Simulation summary

orthorhombic CaRh2O4 (space group No. 62) by r2SCAN, at 300 K with vibrations => vibrationally corrected r²SCAN volume at 300 K 10.94 A^3/atom; vs experiment: volume 10.48 Å³/atom (diffraction)
orthorhombic CoPt3O6 (space group No. 65) by r2SCAN, at 300 K with vibrations => vibrationally corrected r²SCAN volume at 300 K 11.25 A^3/atom